Computed values

Ag1 La1 Se1 Te1 [R-3m] / r²SCAN+rVV10 / mn* parallel to the (001) plane 0.74 m_0 / effective electron mass in the c direction 0.98 m_0
Mn3ReO6 [P1] / HSE06 / calculated lowest direct bandgap 1.09 eV
Ce2 K2 Np1 S6 [C2/m] / r²SCAN+rVV10 / second-order elastic constant C44 16.0 GPa / second-order elastic constant C55 16.5 GPa / second-order elastic constant C66 28.7 GPa / second-order elastic constant C15 -6.4 GPa / second-order elastic constant C25 5.1 GPa / second-order elastic constant C35 -1.2 GPa
Cs3YBi2S6 [C2/m] / r²SCAN+rVV10 / volume per atom 29.6 A^3/atom
Ac1 Ba2 Nb1 O6 [R-3] / r²SCAN / average Bader volume per Ba atom 24.1 Å³ / average Bader volume per Ac atom 20.8 Å³ / average Bader volume per Nb atom 8.9 Å³ / average Bader volume per O atom 15.0 Å³
Ni3ZnGa3 [Ia-3d] / r²SCAN / 4p orbital population per Ga atom (occupied states) 2.5 / DOS-weighted average of E − EF over occupied Ga 4p states -4.25 eV
Lu1 Zn12 [I4/mmm] / r²SCAN / worst-axis ρ0λ 19.7 ×10⁻¹⁶ Ω m²
Sr5 Y1 Zn6 [Cmmm] / r²SCAN / ΔEf -0.18 eV atom⁻¹
Cu2 O4 Ra1 [I41/a] / r²SCAN / mn* parallel to the (001) plane 7.7 m_0 / effective electron mass in the c direction 15 m_0
NdPdBi [F-43m] / r²SCAN+rVV10 / electron band mass 0.48 m_0
Ba2AuN [R-3m] / r²SCAN+rVV10 / bulk modulus K 43 GPa
Ge2 P1 S3 Sc6 [C2/m] / r²SCAN / ε2 at 0.5 eV excluding the intraband (Drude) term 4.9 / ε2 at 0.75 eV excluding the intraband (Drude) term 8.6 / ε2 at 1 eV excluding the intraband (Drude) term 11 / ε2 at 1.25 eV excluding the intraband (Drude) term 12 / ε2 at 1.5 eV excluding the intraband (Drude) term 13 / ε2 at 2 eV excluding the intraband (Drude) term 13
Se8 Ti1 V3 [R-3m] / r²SCAN+SOC / orbital moment μL of Ti for spins parallel to the c axis 0.003 μ_B / orbital moment μL of V for spins parallel to the c axis -0.027 μ_B / Ti orbital magnetic moment (spin quantization axis along a) -0.001 μ_B / V orbital magnetic moment (spin quantization axis along a) -0.020 μ_B
Ga4 Rh1 Sc5 [P4/mmm] / r²SCAN / nearest-neighbour bond length d(Sc–Rh) 2.80 Å / nearest-neighbour bond length d(Sc–Ga) 2.88 Å
Cd1 Ir1 La1 [Cmcm] / r²SCAN / plasma frequency 3.81 eV / root mean square (RMS) electron velocity on the Fermi surface 5.27 ×10⁵ m/s / resistivity–mean free path product (ρλ) 19.2 ×10⁻¹⁶ Ω m² / lowest Drude plasma frequency 2.34 eV / maximum Drude plasma frequency 4.88 eV / best-axis ρλ 11.9 ×10⁻¹⁶ Ω m²
Ba1 Pt5 [P6/mmm] / r²SCAN / elastic shear modulus 66.7 GPa / elastic modulus 176 GPa / transverse contraction ratio 0.32 / mass per unit volume 15.9 g/cc / bulk modulus −V(∂P/∂V) 161 GPa / universal anisotropic index 0.18; vs observed: density = 16.21 g/cm³ (CaCu5 type, X-ray density, X-ray powder diffraction)
Ir1 Te4 W1 [Cm] / r²SCAN+rVV10 / second-order elastic constant C46 -8.2 GPa
Br5 Co1 Cu1 Rb1 [C2/c] / r²SCAN+U+rVV10 / convex hull distance ΔE_hull 45 meV per atom / mass per unit volume 4.24 g/cc
Ge2 La3 Sc1 [Immm] / r²SCAN / L* (CIELAB colour) 74 / color coordinate a* 3 / b* value 3 / C*ab 5
Mg5AgAu2In2 [P4/mbm] / r²SCAN / worst-axis ρ0λ 15.9 ×10⁻¹⁶ Ω m²
NiAs-type MgSe [P63/mmc] / r²SCAN / elastic shear modulus 37.4 GPa / elastic modulus 94.5 GPa / transverse contraction ratio 0.26 / mass per unit volume 4.17 g/cc / bulk modulus −V(∂P/∂V) 66.1 GPa / universal anisotropic index 0.33; vs observed: MgSe (Fm-3m): bulk modulus = 62.8 GPa (powder, energy-dispersive X-ray diffraction under pressure); MgSe (phase not stated): density = 4.21 g/cm³
Au2 Bi1 Sb1 Sr1 [P21/m] / r²SCAN+rVV10 / nearest-neighbour bond length d(Au–Sb) 2.64 Å / nearest-neighbour bond length d(Au–Bi) 2.94 Å / nearest-neighbour bond length d(Sr–Au) 3.22 Å
Cs3 Rb1 S8 W2 [P-3m1] / HSE06 / calculated lowest direct bandgap 3.06 eV / calculated electronic band gap Eg with SOC included 3.03 eV / calculated Eg^dir (with SOC) 3.05 eV
Br1 Cl5 Ru2 [Pmmn] / r²SCAN+rVV10 / Ru atomic magnetic moment μ(Ru) 0.22 μ_B / Br atomic magnetic moment μ(Br) 0.04 μ_B